Calculated properties

## C<sub>8</sub>H<sub>32</sub>N<sub>4</sub>O<sub>16</sub>P<sub>4</sub> (I-4), P = 2 GPa
optB86b-vdW results
remark: doubtful
hole mass (harmonic mean over directions): 6.938 m_e

## ordered Zr<sub>0.5</sub>Ti<sub>0.5</sub>SeS (P2/m), biaxially strained by +1.5% in the (100) plane
HSE06+D3 results
longest distance from Se to its first shell of neighbours: 2.677 Å
strain normal to the (100) plane: -0.596 %

## ordered In<sub>0.6</sub>Ga<sub>0.4</sub>As<sub>0.4</sub>Sb<sub>0.6</sub> (Cm)
DFT-r2SCAN results
density: 5.549 g/cm³
mean distance to the nearest neighbour: 2.606 Å
lattice constant a: 14.54 Å
lattice constant b: 4.384 Å
lattice constant c: 10.78 Å
β of the conventional cell: 119.5 °

## ordered CaNiSi<sub>0.75</sub>Ge<sub>0.25</sub> (R3)
v2-sregTM results
density of states within about 0.4 eV of the Fermi level: 0.386 states/eV per atom

## C<sub>7</sub>H<sub>9</sub>NO<sub>2</sub>Se (P1), +2.4% [001] uniaxial strain, lateral dimensions fixed
HSEsol results
remark: doubtful: a control may not isolate what it is meant to, or may not be quite as described
calculated smallest direct gap: 5.165 eV

## Ti<sub>3</sub>IrPdIn<sub>3</sub> (P-6)
SevenNet-l3i5 (machine-learned potential) results
lowest optical phonon at the zone centre (negative if imaginary): 49.85 cm⁻¹

## Hf8Pd4As3P (Cm)
DFT-HSE06 results
remark: doubtful: it includes the strain energy of another functional's geometry
formation energy: -1.0 eV per atom

## MoMnAs (P-43m), +1.5% uniaxial strain parallel to [110]
DFT-r2SCAN results
density: 8.110 g/cm³
mean distance to the nearest neighbour: 2.431 Å
shortest distance from Mn to its first shell of neighbours: 2.364 Å
longest distance from Mn to its first shell of neighbours: 2.555 Å
mean transverse strain: -0.483 %

## MnPd<sub>5</sub>Sb (P4/mmm)
DFT-r2SCAN results
remark: without LO-TO splitting
highest zone-center phonon: 217 cm⁻¹

## SrMgPt4Sn2 (R-3m), +0.5% uniaxial strain along [0001]
DFT-PBEsol results
density of states within about 0.2 eV of the Fermi level: 0.350 states/eV per atom

## MnFe3 (R-3m)
MEAM (force field) results
bulk modulus: 165 GPa

## IrNi2Cu2 (Imm2)
MACE-MPA-0 (machine-learned potential) results
shear modulus (Hill average): 74.83 GPa
Young's modulus (Hill average): 197.5 GPa
Poisson's ratio (Hill average): 0.319
longitudinal speed of sound in a polycrystal: 4.860 km/s
transverse speed of sound in a polycrystal: 2.504 km/s
elastic Debye temperature: 363.1 K

## CdSiSbAs (I2<sub>1</sub>2<sub>1</sub>2<sub>1</sub>)
MACE-MPA-0 (machine-learned potential) results
shear modulus (Hill average): 17.47 GPa
Young's modulus (Hill average): 46.81 GPa
Poisson's ratio (Hill average): 0.340
longitudinal speed of sound in a polycrystal: 3.787 km/s
transverse speed of sound in a polycrystal: 1.865 km/s
elastic Debye temperature: 205.6 K

## Ir<sub>3</sub>NiSi<sub>2</sub> (P-4m2)
DFT-PBEsol results
density of states within about 0.4 eV of the Fermi level: 0.621 states/eV per atom

## C<sub>5</sub>H<sub>13</sub>N<sub>3</sub>O<sub>3</sub> (P-1), biaxially strained by +2% in the (001) plane
HSE06+D3(BJ) results
volume: 9 Å³ per atom
measured: unstrained C5H13N3O3 (P-1): volume 9.02 Å³/atom (120 K, diffraction)

## Pd3SeS5 (R3)
r²SCAN+D3(BJ) results
density of states within about 0.2 eV of the Fermi level: 0.288 states/eV per atom

## Ca2NiCd3Ga4 (P-4m2)
DFT-r2SCAN results
remark: doubtful
density of states within about 0.2 eV of the Fermi level: 0.431 states/eV per atom

## Mg3Y3Au2Cu (P-62m), -2.4% biaxial strain in the (11-20) plane
BEEF-vdW results
density of states within about 0.2 eV of the Fermi level: 0.757 states/eV per atom

## Ba<sub>4</sub>Zr<sub>4</sub>O<sub>11</sub> (Amm2)
MACE-MPA-0 (machine-learned potential) results
remark: doubtful
volume: 16 Å³ per atom

## LiSnCl<sub>3</sub> (Pm)
DFT-HSE06 results
density: 2.634 g/cm³
mean distance to the nearest neighbour: 2.416 Å
lattice constant a: 5.742 Å
lattice constant b: 4.229 Å
lattice constant c: 6.171 Å
β of the conventional cell: 102.6 °

## Y3NiZn2Al3 (P-62m)
vdW-DF2 results
formation energy: -0.6 eV per atom

## ScCrO<sub>4</sub> (I4<sub>1</sub>/amd), I41/amd starting geometry
DFT-r2SCAN results
magnetic moment: 0.2 μB per atom

## MoReS<sub>4</sub> (P-6m2)
HLE17 results
density of states within about 0.2 eV of the Fermi level: 0.425 states/eV per atom
spin polarisation near the Fermi level: 69.48 %
largest spin moment on one atom: 0.813 μB

## MgCdZn<sub>4</sub>O<sub>6</sub> (P3), biaxially strained by +1.5% in the (0001) plane
MACE-MPA-0 (machine-learned potential) results
energy relative to the unstrained cell: 3.079 meV/atom
mean in-plane stress, positive in tension: 2.491 GPa